First-principles data

1. LiVPtHg (space group F-43m, no. 216), lattice parameters set to LiVPtZn values: optB88-vdW bulk modulus 245 GPa
2. GeSi5 (space group R32): r²SCAN bulk modulus 93 GPa
3. MnRuRhGa (space group R3m): SevenNet-l3i5 (machine-learned potential) bulk modulus 226 GPa
4. BaLuTe2F (space group P4/mmm, no. 123): GGA-PBEsol bulk modulus 53 GPa
5. IrNi2Cu2Al5 (space group P4mm, no. 99): PET-OMat-S (machine-learned potential) bulk modulus 151 GPa
6. Ga5Al3Se7S (space group P3m1, no. 156): PET-OMat-S+D3(BJ) (machine-learned potential) bulk modulus 31 GPa
7. MgMnTeO6 (space group P312): r²SCAN (remark: not the ground state) bulk modulus 139 GPa
8. CuMnO2 (space group P-1, no. 2): PET-OMat-S (machine-learned potential) bulk modulus 114 GPa; vs experiment: CuMnO2 (monoclinic distorted delafossite, C2/m): bulk modulus 116 GPa (powder, synchrotron XRD in diamond anvil cell)